According to r²SCAN+SOC, Sc3Pd2GaSn3 in P-6 has a formation energy of -0.74 eV/atom.
At the rVV10 level, ReSTe in Cm shows a formation energy of -0.13 eV/atom.
According to DFT (LDA), Mg$_2$ZnSnSe$_4$ in Pmm2, no. 25 (remark: doubtful: it includes the strain energy of another functional's geometry) has a formation energy of -0.78 eV/atom.
At the DFT (PBEsol) level, Hg$_2$Cd$_3$Se$_3$Te$_2$ in Cm, no. 8 shows a formation energy of -0.35 eV/atom.
According to DFT (r2SCAN), NaAg$_3$ZrSe$_2$S$_2$ in Cmm2, no. 35 has a formation energy of -0.87 eV/atom.
At the DFT (r2SCAN) level, Pb$_3$MgS$_4$ in Cmmm, no. 65 shows a formation energy of -0.86 eV/atom.
At the SG4 level, Pb$_3$Zn$_4$S$_7$ in Cm, no. 8 (remark: doubtful: it includes the strain energy of another functional's geometry) shows a formation energy of -0.48 eV/atom.
According to DFT (LDA), MgHf$_2$B$_6$ in P6/mmm, no. 191 has a formation energy of -0.75 eV/atom.
At the DFT (PBEsol) level, Hf$_2$ZrGeO$_8$ in Cmmm, no. 65 shows a formation energy of -3.08 eV/atom.
According to DFT (r2SCAN), Ni$_3$In in P6$_3$/mmc, no. 194 has a formation energy of -0.06 eV/atom. Measurements on Ni3In (P63/mmc) find a formation enthalpy of -47.1 kJ/mol (at 298 K).
At the DFT (PBEsol) level, Ru4PtNi in P3m1 shows a formation energy of 0.08 eV/atom.
At the DFT (PBEsol) level, ScMn2Ga5 in I4/mmm (spins ferromagnetic) shows a formation energy of -0.35 eV/atom.
At the SevenNet-0 (machine-learned potential) level, Ni9Cd3CN2 in P-3m1 shows a formation energy of -0.08 eV/atom.
According to PET-OMat-S (machine-learned potential), Zr$_8$Ir$_5$RhPd$_2$ in Cm, no. 8 has a formation energy of -0.86 eV/atom.
At the MACE-MPA-0 (machine-learned potential) level, PbSrInSbO$_6$ in F$\bar{4}$3m, no. 216 shows a formation energy of -1.87 eV/atom.
At the SevenNet-0 (machine-learned potential) level, LuNbS4 in C2/c shows a formation energy of -1.23 eV/atom.
At the PET-MAD-S 1.6 (machine-learned potential) level, NaSnBr3 in P1 (remark: doubtful: it includes the strain energy of another functional's geometry) shows a formation energy of -1.30 eV/atom.
According to MS-B86bl, CaTa$_2$Sb$_2$O$_{11}$ in Cm, no. 8 (remark: doubtful: it includes the strain energy of another functional's geometry) has a formation energy of -2.01 eV/atom.
According to PET-OMat-S (machine-learned potential), TiNb2Ru4Al in R-3m has a formation energy of -0.53 eV/atom.
At the DFT (PBEsol) level, CaFe$_5$ in P6/mmm, no. 191 shows a formation energy of 0.19 eV/atom.
At the PET-OMat-S (machine-learned potential) level, InCuGeS3 in Ama2 shows a formation energy of -0.29 eV/atom.
According to DFT (r2SCAN), Zr$_2$CuAs$_2$ in P6$_3$/mmc, no. 194 has a formation energy of -0.92 eV/atom.
At the DFT (LDA) level, Ti$_3$Rh in Cmcm, no. 63 shows a formation energy of -0.48 eV/atom.
According to rev-vdW-DF2, MgTaPd$_6$ in P4/mmm, no. 123 has a formation energy of -0.52 eV/atom.
According to DFT (LDA), Ca2MnO3 in Immm (remark: doubtful: it includes the strain energy of another functional's geometry) has a formation energy of -2.63 eV/atom.
At the optB88-vdW level, CaGaAl in P6$_3$/mmc, no. 194 (remark: doubtful: it includes the strain energy of another functional's geometry) shows a formation energy of -0.47 eV/atom.
According to DFT (PBEsol), Cd$_4$Bi$_2$O in I4/mmm, no. 139 has a formation energy of -0.14 eV/atom.
At the PET-MAD-S 1.6+D3(BJ) (machine-learned potential) level, ZnSnCl$_6$ in P3, no. 143 shows a formation energy of -1.19 eV/atom.
According to DFT (PBEsol), Ga2InPAs2 in Imm2 has a formation energy of -0.29 eV/atom.
At the WC level, MnFePtNi$_9$ in P4mm, no. 99 (remark: doubtful: it includes the strain energy of another functional's geometry) shows a formation energy of -0.08 eV/atom.
According to PET-OMat-S (machine-learned potential), BaGd$_2$Se$_3$ in P$\bar{3}$m1, no. 164 (remark: not the ground state) has a formation energy of -1.89 eV/atom.
At the DFT (r2SCAN) level, In$_2$B$_3$As$_3$Sb$_2$ in Imm2, no. 44 shows a formation energy of 0.23 eV/atom.